Simulation summary

* silver subfluoride (Ag₂F) in P-3m1: PBEsol V/N 14.3 Å³/atom [measured: volume = 14.56 Å³/atom (diffraction)]
* PdCuSn₂ in P-3m1: optB86b-vdW V/N 19.5 Å³/atom